Simulation summary

Cs2PtH6 in No. 225; GGA-PBEsol; Poisson's ratio (Hill average) 0.328; longitudinal speed of sound in a polycrystal 2.208 km/s; transverse speed of sound in a polycrystal 1.117 km/s; elastic Debye temperature 139.1 K
rock-salt SnSe in Fm-3m, +1.2% uniaxial strain along [110]; PET-OMAD-S (machine-learned potential); volume 26.3 Å³ per atom [expt.: unstrained SnSe (Fm-3m): volume = 27.27 Å³/atom (diffraction)]
CdAlSbSe in R3m, -3% biaxial strain in the (0001) plane, other dimensions held; MN15-L; calculated band gap 1.12 eV
InGaB2As4 in No. 38; PET-MAD-S 1.6 (machine-learned potential); lowest optical phonon at the zone centre (negative if imaginary) 59.02 cm⁻¹